First-principles data

Crystal; Symmetry; System; Functional; Result; measured
Mo3Se4Te4W; P3m1; +2.25% [1-100]/[11-20] shear strain; SevenNet-l3i5+D3(BJ) (machine-learned potential); lowest optical phonon at the zone centre (negative if imaginary) 10.06 cm⁻¹; -
boron nitride; P-6m2; uniaxially strained by -4.5% along [1-100], zero transverse strain; rVV10; calculated smallest direct gap 4.557 eV; BN (hexagonal (layered), P63/mmc): smallest direct gap = 6.42 eV (film, 300 K, photocurrent excitation spectroscopy)
Ag2S5Sr2Th; C2/m; -; HSE06; calculated smallest direct gap 2.343 eV; -
CuTe2Y; P-3m1; -; HSE06; calculated smallest direct gap 1.511 eV; -
LuNNiSi; P4/nmm; -; LDA; density of states within about 0.2 eV of the Fermi level 0.287 states/eV per atom; -
bismuth monotelluride; Fm-3m; at the lattice parameters of InTe; PBEsol; "density of states within about 0.2 eV of the Fermi level 0.659 states/eV per atom; mean Fermi velocity 13.74 10⁵ m/s"; -
Co4Ga3Mn; R-3m; -3.6% equibiaxial strain in (0001), other strain components zero; SevenNet-0 (machine-learned potential); "energy relative to the unstrained cell 50.03 meV/atom; mean in-plane stress, positive in tension -20.80 GPa"; -
MgV2S6; C2/m; +3% biaxial strain in the (001) plane, other dimensions held; PBEsol; lowest optical phonon at the zone centre (negative if imaginary) 66.00 cm⁻¹; -
Ge5S4Te; C2/m; -; HSE06; calculated smallest direct gap 0.404 eV; -
MoReS6Ti; Cm; -; rVV10; energy of formation -0.98 eV/atom; -
Ti2AgPtGa2; P-6m2; -; r2SCAN+SOC; volume 15.7 Å³/atom; -
NbNiTa; Ima2; -; r2SCAN; mean distance from Nb to its 15 nearest neighbours 2.986 Å; -